First-principles data

crystal & symmetry & system & experiment & theory & remark & result \\
\hline
wurtzite beryllium monoxide & P6_3mc, no. 186 & - & band gap = 10.6 eV (wurtzite) & r2SCAN+D3(BJ)-ATM & - & calculated minimum direct band gap 8.624 eV \\
orthorhombic ordered Mg0.2Zn0.8S0.6Te0.4 & Imm2, no. 44 & uniaxial strain ∥ [100]: +1% & - & RS-DDH & - & calculated minimum direct band gap 2.309 eV \\
tetragonal ordered PtS0.5Se0.5 & P-4m2, no. 115 & uniaxial strain ∥ [110]: -2% & - & r2SCANh & - & calculated minimum direct band gap 1.214 eV \\
Ga2BAs2Sb & Imm2 & - & - & evGW@r2SCAN & - & calculated minimum direct band gap 2.004 eV \\
monoclinic Cd2 K2 O1 Se2 & C2/m, no. 12 & - & - & GW (G0W0 from r2SCAN) & - & calculated minimum direct band gap 2.615 eV \\
chalcopyrite CuBS2 & - & - & band gap = 3.61 eV (powder, UV-Vis diffuse reflectance) & MS-PBEl & - & calculated minimum direct band gap 1.973 eV \\
Cd2ICl3 & Cm & - & - & DD-r2SCANH & - & calculated minimum direct band gap 4.571 eV \\
Al3P2As & I-4m2 & - & - & GGA-PBEsol & - & calculated minimum direct band gap 1.739 eV \\
RaAlO6I & P312 & - & - & MGGAC & - & calculated minimum direct band gap 4.021 eV \\
CdLa2SiO6 & R-3 & - & - & SCAN0 & - & calculated minimum direct band gap 6.995 eV \\
rhombohedral ordered ZnS0.75Te0.25 & R3m, no. 160 & uniaxial strain ∥ [0001]: -3% & - & r²SCAN & - & calculated minimum direct band gap 0.895 eV \\
tetragonal Bi1 I2 O2 Sc1 & P4mm, no. 99 & - & - & DD-r2SCANH & - & calculated minimum direct band gap 3.738 eV \\
KLaTl2I6 & R3 & - & - & r2SCANh & - & calculated minimum direct band gap 4.121 eV \\
cubic As1 Au1 Ba2 & Fm-3m, no. 225 & - & - & SCAN+rVV10 & - & calculated minimum direct band gap 1.070 eV \\
monoclinic Ba2 La1 Nb1 O6 & C2/m, no. 12 & uniaxial strain ∥ [010]: -1% & - & HSE & - & calculated minimum direct band gap 4.685 eV \\
monoclinic Se2 Te1 & C2/m, no. 12 & uniaxial strain ∥ [001]: -1% & - & HSE06+D3(BJ) & doubtful: it relaxed to a cell whose proportions differ from the given one's by over 8% & calculated minimum direct band gap 0.969 eV; energy relative to the unstrained structure 0.459 meV per atom; uniaxial stress (tension positive) -0.552 GPa \\
tetragonal Be4 Hg1 S5 & I-4m2, no. 119 & uniaxial strain ∥ [110]: -2% & - & HSE & - & calculated minimum direct band gap 3.035 eV \\
cubic Li1 Nb1 Os1 Si1 & F-43m, no. 216 & - & - & HSE & - & calculated minimum direct band gap 2.164 eV \\
rhombohedral La2 Mg1 O6 Ti1 & R-3, no. 148 & - & - & HSE & - & calculated minimum direct band gap 5.023 eV \\
rhombohedral ordered Mg0.5Zn0.5O & R3m, no. 160 & +3.6% biaxial strain parallel to (10-10) & Mg0.5Zn0.5O (alloy, P63mc): band gap = 4.5 eV (film) & evGW0@r2SCAN & - & calculated minimum direct band gap 3.701 eV \\
rhombohedral La2 Li1 Nb1 O6 & R3, no. 146 & - & - & WC & - & calculated minimum direct band gap 3.620 eV \\
InS & R-3m & - & InS (Pnnm): smallest direct gap = 2.44 eV (single crystal, 300 K, optical measurements) & r2SCAN+D3(BJ) & - & calculated minimum direct band gap 1.208 eV \\
tetragonal Bi1 I1 O2 Zn1 & I4mm, no. 107 & - & - & AM05 & - & calculated minimum direct band gap 2.030 eV \\
trigonal Al2 Mg2 Se1 Te4 & P-3m1, no. 164 & uniaxial strain ∥ [1-100]: -1% & - & r2SCAN+D3(BJ) & - & calculated minimum direct band gap 1.503 eV \\